DFT-PBEsol predicts that In₂GaAsSb₂ (Pmn2₁) (under uniaxial strain of -1.2% in the [100] direction) has a lattice constant a of 4.363 Å, a lattice constant b of 13.27 Å, a lattice constant c of 6.259 Å, a density of 5.663 g/cm³, a mean distance to the nearest neighbour of 2.609 Å and a shortest distance from As to its first shell of neighbours of 2.458 Å.
DFT-PBEsol gives YScSi2O7 (C2) (+0.8% biaxial strain in the (100) plane) a lattice constant a of 6.658 Å, a lattice constant b of 8.739 Å, a lattice constant c of 4.741 Å, a density of 3.718 g/cm³, a mean distance to the nearest neighbour of 1.740 Å and a shortest distance from Si to its first shell of neighbours of 1.642 Å.
DFT-PBEsol gives KLaHf₂O₆ (P4/mmm) a lattice constant a of 4.064 Å, a lattice constant c of 8.221 Å, a density of 7.717 g/cm³, a mean distance to the nearest neighbour of 2.197 Å, a shortest distance from Hf to its first shell of neighbours of 2.036 Å and a longest distance from Hf to its first shell of neighbours of 2.074 Å.
DFT-PBEsol predicts that BaHgF₄ (R3̄m) (at a pressure of 4 GPa) has a lattice constant a of 4.117 Å, a lattice constant c of 19.75 Å, a density of 7.113 g/cm³, a mean distance to the nearest neighbour of 2.411 Å, a shortest distance from Hg to its first shell of neighbours of 2.321 Å and a longest distance from Hg to its first shell of neighbours of 2.467 Å.
DFT-PBEsol predicts that La₃FeAl₂O₉ (P4/mmm) (-1% (001) biaxial strain) has a lattice constant a of 3.735 Å, a lattice constant c of 11.47 Å, a density of 6.959 g/cm³, a mean distance to the nearest neighbour of 2.028 Å, a shortest distance from La to its first shell of neighbours of 2.641 Å and a longest distance from La to its first shell of neighbours of 2.682 Å.
DFT-PBEsol predicts that In₄Te₂SeS (I4̄m2) (+3% (001) biaxial strain) has a lattice constant a of 6.151 Å, a lattice constant c of 11.60 Å, a density of 6.246 g/cm³, a mean distance to the nearest neighbour of 2.821 Å, a shortest distance from Te to its first shell of neighbours of 3.009 Å and a longest distance from Te to its first shell of neighbours of 3.098 Å.
DFT-PBE predicts that MnCoPdNi (Pmmm) has a lattice constant a of 3.685 Å, a lattice constant b of 3.715 Å, a lattice constant c of 3.717 Å, a density of 9.105 g/cm³, a mean distance to the nearest neighbour of 2.616 Å and a shortest distance from Mn to its first shell of neighbours of 2.616 Å.
DFT (LDA) predicts that SrCaHf2O6 (P4/mmm) (at 4 GPa) has a lattice constant a of 5.687 Å, a lattice constant c of 4.020 Å, a density of 7.417 g/cm³, a mean distance to the nearest neighbour of 2.176 Å, a shortest distance from Ca to its first shell of neighbours of 2.834 Å and a longest distance from Ca to its first shell of neighbours of 2.843 Å.
DFT (LDA) gives BaSrRu₂O₆ (Imm2) (-1% (001) biaxial strain) a lattice constant a of 5.453 Å, a lattice constant b of 7.705 Å, a lattice constant c of 5.597 Å, a density of 7.388 g/cm³, a mean distance to the nearest neighbour of 2.069 Å and a shortest distance from Ru to its first shell of neighbours of 1.935 Å.
DFT (LDA) predicts that ordered Mg₀.₈₇₅Zn₀.₁₂₅O (Cmmm) (under uniaxial strain of -1.5% in the [100] direction) has a lattice constant a of 5.810 Å, a lattice constant b of 11.82 Å, a lattice constant c of 4.187 Å, a density of 4.200 g/cm³, a mean distance to the nearest neighbour of 2.066 Å and a shortest distance from O to its first shell of neighbours of 2.059 Å.
PBE+U gives Tl₄MnO₄ (P1̄) a lattice constant a of 6.697 Å, a lattice constant b of 6.816 Å and a lattice constant c of 9.535 Å.
PBE+D3(BJ) predicts that NbMo₂ReS₈ (P6̄m2) has a lattice constant a of 3.203 Å, a lattice constant c of 23.74 Å, a density of 5.727 g/cm³ and a mean distance to the nearest neighbour of 2.413 Å.
DFT-PBEsol gives Si2GeC (P-4m2) (-0.8% uniaxial strain along [110]) a lattice constant a of 3.414 Å, a lattice constant c of 5.133 Å, a density of 3.909 g/cm³, a mean distance to the nearest neighbour of 2.061 Å, a shortest distance from Ge to its first shell of neighbours of 2.324 Å and a longest distance from Ge to its first shell of neighbours of 2.324 Å.
DFT-r2SCAN predicts that ordered Hf₀.₅Zr₀.₅O₂ (I4₁/a) (+1% (001) biaxial strain) has a lattice constant a of 5.117 Å, a lattice constant c of 10.36 Å, a density of 8.171 g/cm³, a mean distance to the nearest neighbour of 2.061 Å, a shortest distance from Hf to its first shell of neighbours of 2.054 Å and a longest distance from Hf to its first shell of neighbours of 2.054 Å.
rev-vdW-DF2 gives ferrous chloride (C2/m) (-3% (001) biaxial strain) (remark: not the ground state) a lattice constant a of 6.027 Å, a lattice constant b of 3.341 Å, a lattice constant c of 6.214 Å, a density of 3.551 g/cm³, a mean distance to the nearest neighbour of 2.430 Å and a shortest distance from Cl to its first shell of neighbours of 2.430 Å. As measured, unstrained FeCl2 (lawrencite, R-3m) has a density of 3.16 g/cm³ (specific gravity).
DFT-r2SCAN gives La2Au2GeIn (P3m1) (+3% uniaxial strain along [1-100]) a lattice constant a of 4.726 Å, a lattice constant c of 8.057 Å, a density of 9.372 g/cm³, a mean distance to the nearest neighbour of 2.875 Å, a shortest distance from Au to its first shell of neighbours of 2.731 Å and a longest distance from Au to its first shell of neighbours of 2.807 Å.
DFT-PBEsol gives Ba₂FeSnO₆ (P4/mmm) a lattice constant a of 4.053 Å, a lattice constant c of 7.977 Å, a density of 6.910 g/cm³, a mean distance to the nearest neighbour of 2.126 Å and a shortest distance from Sn to another atom of 2.026 Å.
DFT-PBEsol predicts that Cu2CoSnSe4 (Fmm2) (at 1.5 GPa) has a lattice constant a of 7.865 Å, a lattice constant b of 7.925 Å, a lattice constant c of 10.96 Å, a density of 6.032 g/cm³, a mean distance to the nearest neighbour of 2.354 Å and a shortest distance from Sn to its first shell of neighbours of 2.618 Å. Measurements on Cu2CoSnSe4 (tetragonal, I-42m) at ambient pressure find a density of 5.66 g/cm³ (calculated from X-ray cell).
PBE+U gives PbCr₂O₄ (Ama2) a lattice constant a of 8.512 Å, a lattice constant b of 10.49 Å and a lattice constant c of 5.244 Å.
DFT-PBE gives LuTb₄Co₂As (I4/mcm) a lattice constant a of 7.471 Å and a lattice constant c of 12.99 Å.
DFT-PBEsol predicts that Li₄ScNbN₄ (P2/m) (under uniaxial strain of -1% in the [100] direction) has a lattice constant a of 5.333 Å, a lattice constant b of 3.173 Å, a lattice constant c of 5.503 Å, a density of 3.953 g/cm³, a mean distance to the nearest neighbour of 2.027 Å and a shortest distance from N to its first shell of neighbours of 1.967 Å.
DFT-PBEsol gives rock-salt germanium selenide (Fm3̄m) a lattice constant a of 5.558 Å, a density of 5.864 g/cm³ and a mean distance to the nearest neighbour of 2.779 Å. In the lab, it shows a = 5.73 Å (high-temperature cubic B1). In the lab, GeSe (orthorhombic, Pnma) shows a density of 5.6 g/cm³ (298 K).
DFT-PBEsol gives LiMgPtSn (F4̄3m) a lattice constant a of 6.415 Å, a density of 8.683 g/cm³ and a mean distance to the nearest neighbour of 2.778 Å. When it is measured, a = 6.397 Å (diffraction).
DFT-PBEsol predicts that MgZnO2 (P3m1) (at 8 GPa) has a lattice constant a of 3.223 Å, a lattice constant c of 4.992 Å, a density of 4.500 g/cm³, a mean distance to the nearest neighbour of 1.938 Å, a shortest distance from Zn to its first shell of neighbours of 1.947 Å and a longest distance from Zn to its first shell of neighbours of 1.955 Å.
DFT-PBEsol predicts that In₄Ga₃AlN₈ (P4̄) (+1% (001) biaxial strain) has a lattice constant a of 4.776 Å, a lattice constant c of 9.296 Å, a density of 6.323 g/cm³, a mean distance to the nearest neighbour of 1.997 Å, a shortest distance from In to its first shell of neighbours of 2.142 Å and a longest distance from In to its first shell of neighbours of 2.157 Å.
PBE+D3(BJ) gives Mo₃VS₈ (P6̄m2) (-3% (0001) biaxial strain) a lattice constant a of 3.052 Å, a lattice constant c of 24.16 Å, a density of 5.072 g/cm³, a mean distance to the nearest neighbour of 2.364 Å, a shortest distance from V to its first shell of neighbours of 2.319 Å and a longest distance from V to its first shell of neighbours of 2.319 Å.
DFT-r2SCAN gives α-boron (under uniaxial strain of -0.75% in the [11̄00] direction) a lattice constant a of 4.875 Å, a lattice constant c of 12.52 Å, a density of 2.496 g/cm³, a mean distance to the nearest neighbour of 1.718 Å, a shortest distance from B to its first shell of neighbours of 1.666 Å and a longest distance from B to its first shell of neighbours of 2.025 Å. In the lab, unstrained B (phase not stated) shows a density of 2.3 g/cm³ (293 K). In the lab, unstrained B (α-rhombohedral, R-3m) shows a = 4.91, c = 12.57 Å.
DFT-PBEsol predicts that MgInAlO₄ (Imma) (under uniaxial strain of +2% in the [001] direction) has a lattice constant a of 5.887 Å, a lattice constant b of 6.079 Å, a lattice constant c of 8.787 Å, a density of 4.860 g/cm³, a mean distance to the nearest neighbour of 1.984 Å and a shortest distance from Al to its first shell of neighbours of 1.938 Å.
DFT-PBEsol gives hcp nickel (P6₃/mmc) (under uniaxial strain of -1.6% in the [11̄00] direction) a lattice constant a of 2.421 Å, a lattice constant c of 4.027 Å, a density of 9.428 g/cm³, a mean distance to the nearest neighbour of 2.421 Å, a shortest distance from Ni to its first shell of neighbours of 2.421 Å and a longest distance from Ni to its first shell of neighbours of 2.462 Å. Measurements on unstrained Ni (Fm-3m) find a density of 8.902 g/cm³ (99.95% pure). Measurements on unstrained Ni (α, hcp, P63/mmc) find a = 2.5, c = 4.09 Å.
DFT-r2SCAN gives IrPdSi₂ (Pmn2₁) (-1.5% (001) biaxial strain) a lattice constant a of 3.457 Å, a lattice constant b of 5.366 Å, a lattice constant c of 6.149 Å, a density of 10.33 g/cm³, a mean distance to the nearest neighbour of 2.392 Å and a shortest distance from Ir to its first shell of neighbours of 2.406 Å.
DFT-PBEsol gives PbHgSSe (R3m) (at a pressure of 4 GPa) a lattice constant a of 4.049 Å, a lattice constant c of 19.34 Å, a density of 9.410 g/cm³, a mean distance to the nearest neighbour of 2.786 Å, a shortest distance from Se to its first shell of neighbours of 2.812 Å and a longest distance from Se to its first shell of neighbours of 2.952 Å.
PBE+D3(BJ) gives WMoSe₂Te₂ (P3m1) a lattice constant a of 3.382 Å, a lattice constant c of 13.18 Å, a density of 8.814 g/cm³ and a mean distance to the nearest neighbour of 2.597 Å.